Computed values

KNaMg₂P₂ in P4mm by DFT (LDA) -> calculated widest gap near the Fermi level 1.325 eV, calculated gap between filled and empty levels 1.325 eV
orthorhombic perovskite ScAlO₃, Fe dopant on an Al site, 1 in 8 by hybrid DFT (HSE06) -> calculated widest gap near the Fermi level 3.927 eV, calculated gap between filled and empty levels 3.927 eV, net spin moment of the cell 5 μB, largest spin moment on one atom 4.132 μB
ordered In₀.₆Al₀.₄P in Cm, neutral Al on the In site (site 2 of 3), 30-atom cell by HISS -> calculated widest gap near the Fermi level 2.531 eV, calculated gap between filled and empty levels 2.531 eV; vs experiment: In0.6Al0.4P (alloy, P63mc): band gap = 2.23 eV (nanostructure, 300 K, photoluminescence)
AgZnPO₄ in I4̄, Si dopant on a P site, 1 in 5 by vdW-DF-C09 -> calculated widest gap near the Fermi level 1.930 eV, calculated gap between filled and empty levels 0.000 eV
CsIrS₂ in P6₃/mmc, As dopant on a S site, 1 in 16 by DFT (LDA) (remark: doubtful: the moment doesn't fit the electron count, so bands are partly filled on this k-mesh) -> calculated widest gap near the Fermi level 0.896 eV, calculated gap between filled and empty levels 0.000 eV
In₂Al₃PAs₄ in P1 by mTASK -> calculated widest gap near the Fermi level 2.454 eV, calculated gap between filled and empty levels 2.454 eV
wurtzite MgSe, Re dopant on a Mg site, 1 in 36 by r2SCAN+D3(BJ) (remark: doubtful: the run may have ended in a false, metastable or unconverged electronic or spin state) -> calculated widest gap near the Fermi level 2.030 eV, calculated gap between filled and empty levels 0.000 eV; vs experiment: undoped MgSe (zincblende, F-43m): band gap = 4.0 eV
KTaN2 in I-42d, O substituting for N, 1 in 16 by DFT-PBEsol -> calculated widest gap near the Fermi level 2.581 eV, calculated gap between filled and empty levels 0.000 eV; vs experiment: undoped KTaN2 (Pbca): band gap = 2.5 eV (powder, diffuse reflectance)
ordered GaP₀.₃₇₅As₀.₆₂₅ in P2 by vdW-DF3-opt2 -> calculated widest gap near the Fermi level 0.791 eV, calculated gap between filled and empty levels 0.791 eV
MgGeP₂ in I4̄2d, Br dopant on a P site, 1 in 16 by r2SCAN+D3(BJ)-ATM -> calculated widest gap near the Fermi level 0.851 eV, calculated gap between filled and empty levels 0.589 eV; vs experiment: undoped MgGeP2 (sphalerite, F-43m): band gap = 2.0 eV
InS in Pnnm, Rh substituting for In, 1 in 16 by DFT-PBEsol (remark: doubtful: it relaxed to a cell whose proportions differ from the given one's by over 8%) -> calculated widest gap near the Fermi level 0.240 eV, calculated gap between filled and empty levels 0.240 eV; vs experiment: undoped InS (β, orthorhombic, Pnnm): band gap = 2.07 eV (indirect)
ScSeS in P1̄, neutral Se vacancy, 36-atom cell by hybrid DFT (HSE06) -> calculated widest gap near the Fermi level 1.872 eV, calculated gap between filled and empty levels 1.872 eV